DFT results

BiOCl in R-3m by r2SCAN+rVV10 => bulk modulus K 35 GPa [observed: BiOCl (P4/nmm): bulk modulus = 54 GPa (nanostructure, high-pressure X-ray diffraction)]
SrPd9Hg2 in I4/mmm by r2SCAN => bulk modulus K 127 GPa
YCaSi2Te6 in R3, rhombohedral by r2SCAN+rVV10 => bulk modulus K 26 GPa
ordered Mg0.5Zn1.5NbIr in I-42d, tetragonal by r2SCAN => bulk modulus K 183 GPa
Si3O5S in C2/m, monoclinic by r2SCAN+rVV10 => bulk modulus K 36 GPa
LiBC in Cmce, orthorhombic by r2SCAN => bulk modulus K 127 GPa
Zn3CdSrSe5 in P2_13, cubic by r2SCAN+rVV10 => bulk modulus K 49 GPa
YF3 in P-3c1, trigonal by r2SCAN+rVV10 => bulk modulus K 142 GPa